PBE run on InAlPAs in P3m1 finished: lowest optical phonon at the zone centre (negative if imaginary) = 68.88 cm⁻¹
PET-OMat-S (machine-learned potential) run on Al1 B1 N2 in R3m, rhombohedral, -1% biaxial strain parallel to (0001) finished: lowest optical phonon at the zone centre (negative if imaginary) = 308.1 cm⁻¹
LDA run on As1 Bi1 S1 Te2 in R3m, rhombohedral, with the lattice vectors of BiSbSTe2 finished: lowest optical phonon at the zone centre (negative if imaginary) = 35.43 cm⁻¹
MACE-MPA-0+D3(BJ) (machine-learned potential) run on Mg2STe in P3m1 finished: lowest optical phonon at the zone centre (negative if imaginary) = 59.81 cm⁻¹
PET-MAD-S 1.6 (machine-learned potential) run on B3ScAl2N6 in P31m finished: lowest optical phonon at the zone centre (negative if imaginary) = 96.01 cm⁻¹
PBE run on Au1 Cl2 Na1 in P3m1, trigonal finished: lowest optical phonon at the zone centre (negative if imaginary) = -44.71 cm⁻¹
LDA run on S1 Se1 Sn1, ultrathin sheet finished: lowest optical phonon at the zone centre (negative if imaginary) = 139.0 cm⁻¹
PET-OMAD-S (machine-learned potential) run on Ta2TiVC4 in C2/m finished: lowest optical phonon at the zone centre (negative if imaginary) = 127.0 cm⁻¹
GFN1-xTB (tight binding) run on Ge3 Sn1 in P3m1, trigonal finished: lowest optical phonon at the zone centre (negative if imaginary) = 38.24 cm⁻¹
PBE run on w-BAs, (0001) biaxial strain, ε_∥ = +2%, ε_⊥ = 0 finished: lowest optical phonon at the zone centre (negative if imaginary) = 131.8 cm⁻¹, mean electronic relative permittivity = 9.836, long-wavelength refractive index (mean over directions) = 3.136; vs experiment: unstrained BAs (zincblende, F-43m): refractive index = 3.29 (298 K)
PBEsol run on Al1 Ga1 N2 in P4/mmm, tetragonal, +1% [110] uniaxial strain, lateral dimensions fixed finished: lowest optical phonon at the zone centre (negative if imaginary) = 209.5 cm⁻¹, mean electronic relative permittivity = 6.572; vs experiment: Al0.5Ga0.5N (alloy, P63mc): electronic permittivity = 4.4 (film, in the basal plane, infrared ellipsometry)
r2SCAN run on Cs3 Sb1 in Fm-3m, cubic, 2 GPa finished: lowest optical phonon at the zone centre (negative if imaginary) = 56.47 cm⁻¹